We ran HSE06 hybrid DFT on SrMgAl (space group P4/nmm, tetragonal) and found that its cell volume per atom is 29.7 Å3/atom.
When Ba<sub>4</sub>AsSe<sub>2</sub>I (space group P2/m, monoclinic) is calculated with r2SCAN meta-GGA, the cell volume per atom is 39.0 Å3/atom.
When Gd<sub>3</sub>AlC (space group Pm-3m, cubic) is calculated with r2SCAN meta-GGA, the cell volume per atom is 24.1 Å3/atom.
We ran DFT (PBEsol) on CoAuAgIn<sub>2</sub> (space group P3m1, trigonal) and found that its cell volume per atom is 18.6 Å3/atom.
When Cu<sub>2</sub>MnZrSe<sub>4</sub> (space group Fmm2, orthorhombic) is calculated with HISS, the cell volume per atom is 24.2 Å3/atom.
When MnCo2Pd (space group P4mm) (at 9 GPa) is calculated with AM05, the cell volume per atom is 11.7 Å3/atom.
We ran WC on V<sub>6</sub>WSn (space group Pm-3, cubic) and found that its cell volume per atom is 14.3 Å3/atom.
When Lu<sub>2</sub>O<sub>3</sub> (space group C2/m, monoclinic) is calculated with DFT (PBEsol), the cell volume per atom is 12.7 Å3/atom. As measured, Lu2O3 (I213) has a volume of 13.94 Å³/atom (diffraction).
We ran r2SCAN meta-GGA on TlGeI<sub>3</sub> (space group R-3, rhombohedral) and found that its cell volume per atom is 44.5 Å3/atom.
We ran r2SCAN meta-GGA on Nb2NiSi2 (space group Immm) and found that its cell volume per atom is 14.1 Å3/atom.
When TiRh<sub>2</sub>In (space group Fm-3m, cubic) is calculated with HISS, the cell volume per atom is 15.2 Å3/atom.
When Sr<sub>2</sub>YLuAg<sub>2</sub>Se<sub>6</sub> (space group Cm, monoclinic) is calculated with DFT (PBEsol), the cell volume per atom is 24.8 Å3/atom.